Calculated properties

Compound; Symmetry; Theory; Remark; Result; experiment
trigonal Y2GdN3; #164; SevenNet-l3i5+D3(BJ) (machine-learned potential); -; "shear modulus (Hill average) 105.4 GPa; Young's modulus (Hill average) 259.8 GPa; elastic constant C11 302.8 GPa; elastic constant C12 91.34 GPa; elastic constant C13 90.82 GPa; elastic constant C33 305.3 GPa"; -
orthorhombic In3AlAsSb3; #38; DFT (PBEsol); doubtful; "shear modulus (Hill average) 22.63 GPa; Young's modulus (Hill average) 58.55 GPa; Poisson's ratio (Hill average) 0.293; Vickers hardness (empirical estimate) 3.418 GPa; longitudinal speed of sound in a polycrystal 3.803 km/s; transverse speed of sound in a polycrystal 2.057 km/s"; -
monoclinic Ni3Pd2; #12; PET-OMat-S (machine-learned potential); -; "shear modulus (Hill average) 61.41 GPa; Young's modulus (Hill average) 165.6 GPa; Poisson's ratio (Hill average) 0.348; longitudinal speed of sound in a polycrystal 5.096 km/s; transverse speed of sound in a polycrystal 2.459 km/s; elastic Debye temperature 352.5 K"; -
cubic Co2FeTi; #225; EAM (force field); -; "shear modulus (Hill average) 54.85 GPa; Young's modulus (Hill average) 148.6 GPa; highest zone-centre vibration of the computed cell 319.7 cm⁻¹; Poisson's ratio (Hill average) 0.354; longitudinal speed of sound in a polycrystal 5.759 km/s; transverse speed of sound in a polycrystal 2.736 km/s"; -
cubic ordered Si0.875Ge0.125; #215; DFT (PBEsol); -; "shear modulus (Hill average) 60.23 GPa; Young's modulus (Hill average) 147.9 GPa; energy of mixing from Ge and Si in the Fd-3m structure 4.365 meV/atom; Poisson's ratio (Hill average) 0.228; Vickers hardness (empirical estimate) 9.095 GPa; longitudinal speed of sound in a polycrystal 7.887 km/s"; -
Y2Al3InN6; C2/m; PET-OMat-S (machine-learned potential); -; "shear modulus (Hill average) 108.1 GPa; Young's modulus (Hill average) 271.1 GPa; highest zone-centre vibration of the computed cell 642.0 cm⁻¹; Poisson's ratio (Hill average) 0.255; longitudinal speed of sound in a polycrystal 7.635 km/s; transverse speed of sound in a polycrystal 4.382 km/s"; -
TaNbW2O8; Cmm2; SevenNet-l3i5 (machine-learned potential); doubtful: it relaxed to a cell whose proportions differ from the given one's by over 8%; "shear modulus (Hill average) 65.60 GPa; Young's modulus (Hill average) 177.3 GPa; highest zone-centre vibration of the computed cell 725.6 cm⁻¹; energy of mixing from NbWO4 and TaWO4 in the P-421m structure -1.394 meV/atom; Poisson's ratio (Hill average) 0.351; longitudinal speed of sound in a polycrystal 5.831 km/s"; -
hawleyite (CdS); -; DFT (PBE); -; "shear modulus (Hill average) 16.34 GPa; Young's modulus (Hill average) 44.49 GPa; elastic constant C11 66.41 GPa; elastic constant C12 47.35 GPa; elastic constant C44 23.44 GPa; Poisson's ratio (Hill average) 0.362"; "CdS (P63mc): Young's modulus = 42 GPa, Poisson's ratio = 0.364 (isotropic average of measured elastic constants); CdS (hexagonal, P63mc): shear modulus = 15 GPa (polycrystal, 293 K)"